Computed values

Task: estimate the mBEEF result for Rb2HfF6 (Fm-3m).
Answer: energy of formation -3.7 eV per atom

Task: estimate the HSE12s result for tetragonal In4NPAs2 (P-42m, #111).
Answer: elastic Debye temperature 286.5 K

Q: What does PET-OMat-S+D3(BJ) (machine-learned potential) give for orthorhombic OsPSb (Pmn21, #31) (remark: without LO-TO splitting)?
A: The top optical phonon is 472 cm⁻¹.

Task: estimate the PET-OMat-S (machine-learned potential) result for orthorhombic PdNb2Si2 (Immm, #71) (+1.5% uniaxial strain along [100], other dimensions held).
Answer: lowest optical phonon at the zone centre (negative if imaginary) 107.4 cm⁻¹

Task: estimate the PBEsol result for monoclinic Sn4Ca4SrBa3 (Pm, #6) (remark: doubtful: the gap is so narrow that the bands may be inverted).
Answer: hole mass (harmonic mean over directions) 0.484 m_e

Task: estimate the OFR2 result for hexagonal Ru4Mo3W (P-6m2, #187).
Answer: density of states within about 0.2 eV of the Fermi level 0.872 states/eV per atom

Task: estimate the r2SCAN result for cubic CuPdRb2F6 (Fm-3m, #225).
Answer: density 5.171 g/cm³, mean distance to the nearest neighbour 2.226 Å, lattice constant a 8.360 Å and mean distance from the Cu site to its 6 nearest neighbours 2.028 Å

Task: estimate the r2SCAN result for monoclinic Na2RbGd3S6 (C2/m, #12).
Answer: energy of formation -2.1 eV per atom

Experiment gives unstrained Au2Ti (I4/mmm) a volume of 16.74 Å³/atom (diffraction).
Q: What does MACE-MPA-0 (machine-learned potential) give for tetragonal Au2Ti (I4/mmm, #139) (+2.4% biaxial strain in the (100) plane)?
A: The volume is 17 Å³ per atom.

Task: estimate the HSE12s result for tetragonal AuNiCaSi2 (I-4m2, #119) (remark: without LO-TO splitting).
Answer: top optical phonon 396 cm⁻¹

Task: estimate the r2SCAN+rVV10 result for trigonal Re2NiO8 (P-3m1, #164) (+1% biaxial strain in the (0001) plane).
Answer: largest spin moment on one atom 1.713 μB, energy relative to the unstrained cell 0.923 meV/atom and mean in-plane stress, positive in tension 0.996 GPa

Q: What does HSE06 give for V2MoRh (Fm-3m) (remark: without LO-TO splitting)?
A: The top optical phonon is 241 cm⁻¹.

Task: estimate the SOGGA11-X result for beta-BeO.
Answer: median energy of the optical transitions 18.85 eV

Task: estimate the HSE06 result for rhombohedral Sn2SSeTe2 (R3m, #160) (remark: doubtful: it includes the strain energy of another functional's geometry).
Answer: energy of formation 0.1 eV per atom

Task: estimate the MS-PBEl result for PdAuNiSn2 (P3m1) (remark: doubtful: it includes the strain energy of another functional's geometry).
Answer: energy of formation -0.3 eV per atom

Task: estimate the PBEsol result for hexagonal LaBa (P-6m2, #187).
Answer: density of states within about 0.2 eV of the Fermi level 1.941 states/eV per atom, shear modulus (Hill average) 8.26 GPa, Young's modulus (Hill average) 21.16 GPa, elastic constant C11 28.70 GPa, elastic constant C12 13.25 GPa and elastic constant C13 6.77 GPa

Task: estimate the r2SCAN result for rhombohedral TiHf2N2 (R-3m, #166) (+3.38% shear strain between [0001] and [1-100]).
Answer: mean distance to the nearest neighbour 2.186 Å, shortest distance from Ti to its first shell of neighbours 2.164 Å and longest distance from Ti to its first shell of neighbours 2.203 Å

Q: What does PBEsol give for trigonal Al2MoTi3 (P-3m1, #164) (remark: doubtful)?
A: The resistivity at 300 K is 64 μΩ cm.

Task: estimate the HSE06 result for SrRhSi (P4/nmm).
Answer: energy of formation -0.9 eV per atom

Q: What does optB88-vdW give for Lu2In2GaN5 (R-3m)?
A: The volume is 13 Å³ per atom.

Q: What does r2SCAN give for triclinic AlSnKF6 (P1, #1)?
A: The volume is 14 Å³ per atom.

Q: What does r2SCAN give for monoclinic Ba2Sb2Se5 (P21/c, #14)?
A: The mean electron mass is 0.51 electron masses.

Q: What does LDA give for trigonal Zn5MgS4Se2 (P3m1, #156)?
A: The calculated smallest direct gap is 1.461 eV.

Q: What does r2SCAN+D3(BJ)-ATM give for hexagonal BaGeTeO6 (P-6c2, #188)?
A: The energy of formation is -2.0 eV per atom.